Experimentally, AuLaGe (P63mc) has a volume of 23.45 Å³/atom (diffraction). At the PBEsol level, AuLaGe [P6_3mc, no. 186] shows a mean atomic volume of 22.9 A^3/atom.
According to PBE, the neutral point defect V(Zr) (site 1 of 2) in NbZr3C4 [R-3m, no. 166] (32-atom supercell, referenced to the pure elements) has a formation energy E_f of 7.96 eV.
According to LDA (VWN), a free-standing 2D crystal of HfSSe [P2_1/m, no. 11] (1L) (remark: doubtful: it includes the strain energy of another functional's geometry) has a cleavage energy of 0.21 J/m^2.
According to vdW-DF-cx, the (001) face of tetragonal rutile vanadium(IV) oxide (film 7.0 angstroms in thickness) has a net spin moment of 0.20 μB/atom.
At the PET-OMat-S (machine-learned potential) level, Ni4WTi [C2/m, no. 12] shows a Voigt–Reuss–Hill shear modulus of 77.16 GPa and an isotropic Young's modulus in the Voigt–Reuss–Hill (VRH) scheme of 205.5 GPa.
At the PBE level, the (100) face of NiCoHfSi2 [I-4m2, no. 119] (film 3.7 angstroms in thickness) shows a work function of 4.40 eV.
At the PBE level, the (101) face of tetragonal thallium monoselenide (film 5.4 angstroms in thickness) shows an EA of 4.53 eV.
According to r2SCAN+rVV10, the (100) surface of Ga2S2Te [I41md] (7.2 Å film) has an EA of 3.35 eV.
According to PBE, SnCdLa2O6 [P2_1/c, no. 14] (remark: doubtful: it includes the strain energy of another functional's geometry) has an E_form of -2.37 eV atom⁻¹.
At the r2SCAN level, the neutral point defect V(As) (site 3 of 3) in Ga2In2As3Sb [P1, no. 1] (32-atom supercell, referenced to the pure elements) (remark: doubtful: it includes the strain energy of another functional's geometry) shows a formation energy E_f of 2.73 eV.
At the PBE level, the (100) face of CuGdAs2 [P4/nmm, no. 129] (film 5.9 angstroms in thickness) shows a specific surface energy of 1.14 J/m^2.
At the PBEsol level, the neutral point defect V(S) in tin(IV) sulfide [Fd-3m, no. 227] (S-rich environment, 24 atoms per supercell) shows a formation energy E_f of 1.62 eV.
According to SCAN, Mg8S6SeTe [Cm, no. 8] has a mean atomic volume of 24.2 A^3/atom.
At the LDA level, In substituting for Si in Ge3Si [P-4m2] (1 in 16) shows a calculated HOMO-LUMO gap of 0.000 eV.
According to PBEsol, Hg substituting for B in GaB2Al3N6 [P31m] (25% Hg) has a net magnetic moment of the simulation cell (spin only) of 0.991 μB and a maximum local spin moment of 0.163 μB.
At the MS2 level, Co2RuTa [P4/mmm, no. 123] shows an average DOS within approximately ±0.4 eV of the Fermi level of 0.820 states/eV per atom.